Computed values

Sc₂GeHfO₆ [R3̄, no. 148], at 3 GPa by PET-OMat-S (machine-learned potential) => atomic volume 13 A^3/atom
6H-silicon carbide [P6₃mc, no. 186], +1% biaxial strain in the (0001) plane by PBE => lowest ω_opt(Γ) (< 0 if imaginary) 140.9 cm⁻¹, mean high-frequency relative permittivity 7.162, n_avg (long-wavelength limit, mean over directions) 2.676, optical birefringence (extraordinary minus ordinary) 0.026 [experimental value: unstrained SiC (6-layer polytype, P63mc): size of the birefringence = 0.043 (at 589 nm, Thibault's sodium-light value); unstrained SiC (6H, P63mc): electronic permittivity = 6.52, refractive index = 2.6894 (at 498 nm)]
LaPt₃Ga₂ [P6/mmm, no. 191] by r2SCAN => atomic volume 18 A^3/atom
Cd2SnGeO6 [R3] by AM05 => E_form -1.4 eV atom⁻¹
stannite Cu2ZnGeSe4 [I-42m] by PBE => atomic volume 23 A^3/atom [experimental value: volume = 21.73 Å³/atom (diffraction)]
cotunnite hafnium oxide, -1% biaxial strain in the (010) plane by MACE-MPA-0+D3(BJ) (machine-learned potential) => atomic volume 10 A^3/atom [experimental value: unstrained HfO2 (P21/c): volume = 11.53 Å³/atom (diffraction)]
Ba₃ZrSn₂O₉ [P4/mmm, no. 123], +1% uniaxial strain along [001] by PBEsol => theoretical electronic band gap 1.4 eV
RbCaBr₂I [Pmma, no. 51], +2.4% uniaxial strain along [001], other dimensions held by LDA => theoretical minimum direct band gap 3.072 eV
Ho₂Co₁₂P₇ [P6̄, no. 174] by PBE => lattice parameter a 8.994 Å, cell parameter along the c axis 3.576 Å
cubic zirconia [Fm3̄m, no. 225] by GW (G₀W₀@PBE) => theoretical minimum direct band gap 5.085 eV [experimental value: ZrO2 (monoclinic, P21/c): smallest direct gap = 5.3 eV (electron energy loss spectroscopy)]
ordered Sc₀.₆In₀.₄N [C2/m, no. 12], -0.5% uniaxial strain along [001] by PBEsol => atomic volume 12 A^3/atom
Fe₃Co₃PtNi₅ [Pm, no. 6], -2.4% uniaxial strain along [001] by PBEsol => net spin moment 1.3 μB per atom
ordered In₀.₂₅Ga₀.₇₅Te [P3m1, no. 156] by rVV10 (remark: doubtful: the cell may not be fully relaxed) => cell parameter along the c axis 16.92 Å, shortest In–neighbor distance in the first coordination shell 2.660 Å
TiSi₃C₄ [P4̄m2, no. 115], -1.2% uniaxial strain along [001] by MACE-MPA-0 (machine-learned potential) => atomic volume 11 A^3/atom
Hf3Ti4N7 [R-3m], at 16 GPa by PBE => density of states within about 0.4 eV of the Fermi energy 0.356 states/eV per atom
gallium phosphide (GaP) [P6̄m2, no. 187] by PBE+D3(BJ) => density of states within about 0.2 eV of the Fermi energy 0.412 states/eV per atom, Fermi velocity averaged over the Fermi surface 10.47 10⁵ m/s, energy relative to zinc blende 449.3 meV per atom
ordered Hf₀.₅Zr₀.₅O₂ [Cmmm, no. 65] by r2SCAN (remark: without LO-TO splitting) => highest optical phonon frequency at Γ 796 cm⁻¹
Hg3Sb [Pmm2], on the lattice of Ag3Sb by PBEsol (remark: without LO-TO splitting) => highest optical phonon frequency at Γ 177 cm⁻¹
ordered Sc₀.₇₅In₀.₂₅N [C2/m, no. 12], -0.5% biaxial strain in the (001) plane by SevenNet-0 (machine-learned potential) => strain-induced change in total energy 0.660 meV per atom, direction-averaged in-plane stress σ_ip (positive for tension) -1.796 GPa
InAl₂NP₂ [P3m1, no. 156], on the lattice of GaAl2NP2 by PBE => average nearest-neighbour interatomic distance 2.199 Å, average distance from the In site to the atoms in its nearest-neighbour shell 2.149 Å
ordered Si₀.₈₇₅Ge₀.₁₂₅ [P4̄3m, no. 215] by PBE => calculated density 2.686 g/cc, average nearest-neighbour interatomic distance 2.377 Å, lattice parameter a 5.501 Å, average distance from the Ge site to its 4 nearest neighbors 2.410 Å
Tl₂InI₃ [Cmmm, no. 65], at 3 GPa by PBEsol (remark: doubtful: the gap is so narrow that the bands may be inverted) => reciprocal of the direction-averaged inverse hole effective mass 0.229 mₑ
InGa2AlO6 [Cm], at 3 GPa by r2SCAN => theoretical electronic band gap 2.5 eV
V₂SbPSe₆, freestanding sheet by revPBE => net spin moment 0.4 μB per atom
WMo6CrN8 [Pm] by PET-OMat-S (machine-learned potential) => lowest ω_opt(Γ) (< 0 if imaginary) 88.57 cm⁻¹
ordered In₀.₆Ga₀.₄As₀.₂Sb₀.₈ [R3m, no. 160] by PBEsol => lattice parameter a 4.440 Å, cell parameter along the c axis 54.53 Å, calculated density 5.596 g/cc, average nearest-neighbour interatomic distance 2.687 Å, shortest Ga–neighbor distance in the first coordination shell 2.643 Å, maximum distance from Ga to its first-shell neighbors 2.693 Å
Ti₂N₂O [Cmc2₁, no. 36] by HSE06 => theoretical minimum direct band gap 3.373 eV
Ag2MnSnS4 [I-42m], +2% biaxial strain in the (001) plane by revPBE => theoretical electronic band gap 0.0 eV [experimental value: unstrained Ag2MnSnS4 (monoclinic): band gap = 2.0 eV]
Mo2RuCo [P4/mmm] by PBEsol => bulk modulus 291 GPa
rutile vanadium dioxide by PW91 => net spin moment 0.3 μB per atom
Cu2GaAlO4 [P-3m1] by SCAN => theoretical electronic band gap 1.6 eV [experimental value: CuAl0.5Ga0.5O2 (alloy, R-3m): band gap = 2.84 eV (optical absorption)]
ordered Zr₂Ta₀.₅Nb₀.₅MoN₄ [Fmm2, no. 42], +3% biaxial strain in the (001) plane, other dimensions held by PET-MAD-S 1.6 (machine-learned potential) => strain-induced change in total energy 37.44 meV per atom, direction-averaged in-plane stress σ_ip (positive for tension) 17.57 GPa